Task: estimate the PBEsol result for orthorhombic Co3 Fe1 Pd3 (Imm2) (pressure: 8 GPa).
Answer: mean atomic volume 12.1 A^3/atom

Q: What does r²SCAN give for tetragonal Al1 Ga1 V6 (P$\bar{4}$m2)?
A: The mean atomic volume is 13.6 A^3/atom.

Task: estimate the MACE-MPA-0 (machine-learned potential) result for monoclinic As3 Hf1 Ni4 P1 Ti1 Zr1 (Pm) (biaxial ε$_{∥}$ = +2%, (001) plane).
Answer: mean atomic volume 15.7 A^3/atom

Q: What does SOGGA give for trigonal Cu7 Mg1 S5 Se3 (P3m1) (biaxial ε$_{∥}$ = +1%, (0001) plane)?
A: The mean atomic volume is 18.4 A^3/atom.

Task: estimate the r²SCAN result for Cs4TlAs3 (Pmm2).
Answer: mean atomic volume 42.1 A^3/atom

Task: estimate the PET-MAD-S 1.6 (machine-learned potential) result for tetragonal Ag1 As1 Cu2 Te4 (I$\bar{4}$2m).
Answer: mean atomic volume 28.2 A^3/atom

Q: What does PET-MAD-S 1.6+D3(BJ) (machine-learned potential) give for orthorhombic Cd1 Hg2 Te3 (Cmc2$_{1}$)?
A: The mean atomic volume is 34.8 A^3/atom.

Q: What does rev-vdW-DF2 give for orthorhombic Ag1 F2 (Immm) (biaxial ε$_{∥}$ = +1.5%, (010) plane)?
A: The mean atomic volume is 14.5 A^3/atom.
In experiments on unstrained Ag1 F2 (Pbca), the volume is 13.80 Å³/atom (diffraction).